Computed values

## SnCdO₂, sheet
PET-MAD-S 1.6 (machine-learned potential) results
remark: without LO-TO splitting
top zone-centre optical mode: 529 cm⁻¹

## Ca₂ZrTiO₆ (No. 123)
DFT (PBE) results
remark: doubtful
hole effective mass mh* harmonically averaged over directions: 1.302 m_e

## Mn₃Ir (No. 194)
DFT (r2SCAN) results
DOS near EF (about ±0.2 eV): 1.038 states/eV per atom

## tetragonal La₂CoO₄ (No. 139)
DFT (PBE) results
volume per atom: 13 Å3/atom
measured: La2CoO4 (Cmce): volume 13.50 Å³/atom (diffraction)

## NaCl-type KI, 6 GPa
DFT (r2SCAN) results
volume per atom: 35 Å3/atom
measured: KI (Fm-3m) at ambient pressure: volume 44.09 Å³/atom (diffraction)

## Rb₂AuInBr₆ (No. 225)
DFT (PBE) results
volume per atom: 34 Å3/atom

## NaKNb₂O₆ (No. 146)
DFT (PBEsol) results
electron effective mass m*: 0.68 m_e

## Zr₈C₃N₅ (No. 12), C2/m ordering, 46% unlike pairs
PET-OMat-S (machine-learned potential) results
heat of formation: -1.5 eV atom⁻¹

## TaZrC (P3m1)
DFT (PBE) results
volume per atom: 15 Å3/atom

## GaIn3Sb4 (Amm2)
PET-OMat-S (machine-learned potential) results
volume per atom: 35 Å3/atom

## Cd₂Zn₃S₅ (No. 160), biaxially strained by +1.2% in the (0001) plane
PET-OMAD-S (machine-learned potential) results
volume per atom: 22 Å3/atom

## SrPbGeO₄ (No. 19), biaxially strained by +1.5% in the (010) plane
DFT (PBE) results
elastic strain energy: 2.494 meV atom⁻¹
mean biaxial stress (tension positive): 1.828 GPa

## Ir₂Ni₆TaSi₃ (No. 6)
PET-OMat-S (machine-learned potential) results
lowest optical-branch frequency at the BZ center (negative for an imaginary mode): 53.58 cm⁻¹

## SiO₂ (No. 180), biaxially strained by -1% in the (101̄0) plane
MACE-MPA-0 (machine-learned potential) results
elastic strain energy: 1.880 meV atom⁻¹
mean biaxial stress (tension positive): -2.158 GPa

## NaTa3O8 (Pmmn)
DFT (PBE) results
theoretical energy gap: 3.2 eV

## PdNi₇ (No. 47), biaxially strained by +0.75% in the (001) plane
DFT (PBE) results
net spin moment: 0.6 μB per atom

## chalcopyrite AgInSe₂, 6 GPa
DFT (PBEsol) results
lattice parameter along the a axis: 5.904 Å
c-axis length: 11.46 Å
density: 6.331 g/cm3
average nearest-neighbor distance ⟨dNN⟩: 2.527 Å
d_min(Ag–first shell): 2.522 Å
longest Ag bond length in the first coordination shell: 2.522 Å
measured: AgInSe2 (I-42d) at ambient pressure: a = 6.09 Å (298 K); AgInSe2 (chalcopyrite, I-42d) at ambient pressure: density 5.8 g/cm³

## PdNi (No. 164), -3% biaxial strain parallel to (0001), zero out-of-plane strain
DFT (r2SCAN) results
net spin moment: 0.5 μB per atom

## NaCl-type LaP, biaxially strained by -3% in the (001) plane
DFT (PBEsol) results
elastic strain energy: 33.72 meV atom⁻¹
mean biaxial stress (tension positive): -7.182 GPa

## C3Si5 (R3m)
GFN1-xTB (tight binding) results
DOS near EF (about ±0.2 eV): 0.136 states/eV per atom

## SnSrHf₂O₆ (No. 123), 3 GPa
DFT (PBE) results
bulk modulus B: 178 GPa

## YbMn₂Sb₂ (No. 164)
r2SCAN+rVV10 results
remark: 4f levels left out; 4f moments left out
maximum site-projected spin moment: 4.206 μB
measured: ordered moment 3.6 μB (trigonal CaAl2Si2-type, for Mn, neutron diffraction)

## Ga₂PAs (No. 166)
DFT (PBEsol) results
in-plane ρλ product: 8.294 10⁻¹⁶ Ω m²
product of resistivity and electron mean free path along the c direction: 8.493 10⁻¹⁶ Ω m²

## PbAs₂O₆ (No. 162), 10 GPa
DFT (PBEsol) results
volume per atom: 12 Å3/atom

## Ru₄GeP (No. 99)
PET-OMat-S (machine-learned potential) results
remark: without LO-TO splitting
top zone-centre optical mode: 423 cm⁻¹

## NbCo2Al (P4/mmm)
DFT (r2SCAN) results
volume per atom: 13 Å3/atom

## Sc₃AlN₄ (No. 215), ε = +1.5% along [110], all other strain components zero
SevenNet-0+D3(BJ) (machine-learned potential) results
elastic strain energy: 2.183 meV atom⁻¹
stress along the uniaxial loading direction (positive for tension): 3.485 GPa

## cubic perovskite SrZrO₃
DFT (PBE) results
volume per atom: 15 Å3/atom
measured: SrZrO3 (Pnma): volume 13.79 Å³/atom (diffraction)

## Fe₂WMoO₈ (No. 3), biaxially strained by +0.8% in the (010) plane
DFT (PBE) results
net spin moment: 0.7 μB per atom

## WMo (Cmmm)
DFT (PBE) results
volume per atom: 16 Å3/atom

## tetragonal rutile SnO₂
GLLB-SC results
electron effective mass m*: 0.25 m_e
measured: electron mass 0.3 m_e (density-of-states)

## ZnSnO₂ (No. 129)
LDA (VWN) results
theoretical direct band gap: 1.492 eV